Simulation summary

r²SCAN predicts that Pt2Ge (space group Pnma, no. 62) has a volume of 15.7 Å³/atom.
PBEsol gives Sn2AgAu2 (space group I41/amd, no. 141) a density of 11.29 g/cm³, a mean distance to the nearest neighbour of 2.765 Å, a lattice constant a of 5.067 Å, a lattice constant c of 16.93 Å and a mean distance from the Au site to its 12 nearest neighbours of 3.117 Å.
r²SCAN gives Au9HgSn2 (space group C2) (+2% biaxial strain in the (001) plane) a lattice constant a of 9.267 Å, a lattice constant b of 5.324 Å, a lattice constant c of 9.714 Å, a density of 16.02 g/cm³, a mean distance to the nearest neighbour of 2.857 Å and a shortest distance from Sn to its first shell of neighbours of 2.850 Å.
LDA gives Sn6CuNi5 (space group P-3m1, no. 164) a density of 8.960 g/cm³, a mean distance to the nearest neighbour of 2.523 Å, a lattice constant a of 3.919 Å, a lattice constant c of 14.90 Å and a mean distance from the Ni site to its 8 nearest neighbours of 2.550 Å.
PET-OMat-S (machine-learned potential) predicts that ZnSiH6 (space group Imma) has a shear modulus (Hill average) of 16.47 GPa, a Young's modulus (Hill average) of 40.47 GPa, a Poisson's ratio (Hill average) of 0.228, a longitudinal speed of sound in a polycrystal of 5.225 km/s, a transverse speed of sound in a polycrystal of 3.101 km/s and an elastic Debye temperature of 445.9 K.
HSE06 gives YSc4InN6 (space group C2/m) a theoretical band gap of 1.84 eV.
PBE gives inverse spinel Ga2MgO4 (space group Imma, no. 74) (remark: doubtful: it includes the strain energy of another functional's geometry) an energy relative to the R3m structure of -3.38 meV/atom.
PBE gives Pt2Ti2GeSi (space group Pmn21, no. 31) (remark: doubtful: the average over energy may be far from the value at the Fermi level itself, and can even change the other way) a density of states within about 0.4 eV of the Fermi level of 0.478 states/eV per atom.
r²SCAN gives Al12CuIr3 (space group Pmm2, no. 25) (P = 5 GPa) a density of states within about 0.4 eV of the Fermi level of 0.218 states/eV per atom.
mBJ gives CsH2AsO4 (space group P21/m, no. 11) (ε_[100] = +1%, uniaxial) an electron effective mass of 0.84 m_e.
LDA predicts that Ag3In2Sn (space group P4/mmm) (remark: without LO-TO splitting) has a highest zone-center phonon of 132 cm-1.
PBEsol gives GaP (remark: without LO-TO splitting) a highest zone-center phonon of 358 cm-1. As measured, it has a highest zone-centre phonon of 367 cm⁻¹ (zinc blende, Raman spectroscopy).